Calculated properties

We ran DFT-r2SCAN on Cu2CdSiS2Se2 (space group Fmm2) and found that its volume is 20.7 Å³ per atom.
When CsRb3Se2 (space group P-4m2, no. 115) is calculated with DFT-r2SCAN, the volume is 45.3 Å³ per atom.
When MoVS2Se2 (space group P3m1, no. 156) (at a pressure of 2 GPa) is calculated with BEEF-vdW, the volume is 19.0 Å³ per atom.
When Ba2AuCu (space group Fm-3m, no. 225) is calculated with DFT-r2SCAN, the volume is 31.1 Å³ per atom.
When B2AsP (space group P-4m2, no. 115) is calculated with AM05, the volume is 12.5 Å³ per atom.
We ran DFT-HSE06 on PbCu2SiSe2Te2 (space group C2, no. 5) and found that its volume is 26.5 Å³ per atom.
We ran DFT-r2SCAN on Ga5P2As2Sb (space group R3m) (at 1.5 GPa) and found that its volume is 22.4 Å³ per atom.
When SrCa5Te6 (space group C2/m) is calculated with DFT-HSE06, the volume is 33.3 Å³ per atom.
When SrPtSn2Si (space group I4mm, no. 107) is calculated with HSE12s, the volume is 23.2 Å³ per atom.
We ran HSEsol on KLa2NbO6 (space group C2/m, no. 12) (+2% (001) biaxial strain) and found that its volume is 15.7 Å³ per atom.
We ran Tersoff (force field) on silicon carbide (SiC) (space group P3m1, no. 156) (+1.5% (11-20) biaxial strain) and found that its volume is 10.3 Å³ per atom. As measured, unstrained SiC (R3m) has a volume of 10.35 Å³/atom (diffraction).
We ran AM05 on CdZn5STe3Se2 (space group Cm) and found that its volume is 25.6 Å³ per atom.
When Mg2Zn2SSe3 (space group P3m1, no. 156) is calculated with DFT-PBEsol, the volume is 23.3 Å³ per atom.
When Na2CuAg3Cl6 (space group C2) (-3.6% biaxial strain in the (100) plane) is calculated with DFT-PBEsol (remark: doubtful), the volume is 24.6 Å³ per atom.
When Al3Zn2Sn (space group P4/mmm, no. 123) is calculated with PET-MAD-S 1.6 (machine-learned potential), the volume is 17.5 Å³ per atom.
When Nb3NiMo4 (space group P4/mmm, no. 123) is calculated with PET-OMat-S (machine-learned potential), the volume is 16.1 Å³ per atom.
We ran N12 on AuInSTe (space group I2_12_12_1, no. 24) and found that its volume is 28.0 Å³ per atom.
When MgCd2HgS4 (space group P3m1, no. 156) is calculated with PET-MAD-S 1.6+D3(BJ) (machine-learned potential), the volume is 24.5 Å³ per atom.
We ran DFT-r2SCAN on BaAs2InS4 (space group I222) and found that its volume is 24.6 Å³ per atom.
When PbMgSnHgTe4 (space group P2/m, no. 10) is calculated with PET-OMat-S (machine-learned potential), the volume is 31.4 Å³ per atom.
We ran DFT-HSE06 on rutile vanadium dioxide and found that its volume is 9.7 Å³ per atom. In the lab, it shows a volume of 9.77 Å³/atom (diffraction).
We ran PET-OMat-S (machine-learned potential) on zinc thioaluminate (ZnAl2S4) (space group P-42m, no. 111) and found that its volume is 21.0 Å³ per atom. When ZnAl2S4 (Fd-3m) is measured, the volume is 17.88 Å³/atom (diffraction).
When AlBiO2 (space group C2/m, no. 12) is calculated with DFT-r2SCAN, the volume is 13.6 Å³ per atom.
We ran SevenNet-l3i5+D3(BJ) (machine-learned potential) on In2AlPAs2 (space group Cm) and found that its volume is 25.6 Å³ per atom.
We ran r2SCAN+D3(BJ)-ATM on HgO (space group Pm-3n) and found that its volume is 21.6 Å³ per atom. When HgO (Imm2) is measured, the volume is 16.13 Å³/atom (diffraction).
We ran DFT-HSE06 on Hf3LiAl2 (space group P4/mmm) and found that its volume is 19.2 Å³ per atom.
When NiBiIn4 (space group P4/mmm, no. 123) is calculated with WC, the volume is 25.0 Å³ per atom.
We ran MS1 on HgPb3S4 (space group P-43m) and found that its volume is 33.5 Å³ per atom.
When SnPbGe4S2Te4 (space group Cm, no. 8) is calculated with DFT-HSE06, the volume is 27.3 Å³ per atom.
When AgNCO (space group Cmcm, no. 63) (+1.6% (010) biaxial strain) is calculated with r2SCAN+D3(BJ), the volume is 15.0 Å³ per atom.
We ran DFT-HSE06 on AgPt (space group P4/mmm, no. 123) (periodic 1/1 multilayer) and found that its volume is 16.2 Å³ per atom.
When AlScN2 (space group C2/m, no. 12) is calculated with r2SCAN-L, the volume is 9.9 Å³ per atom.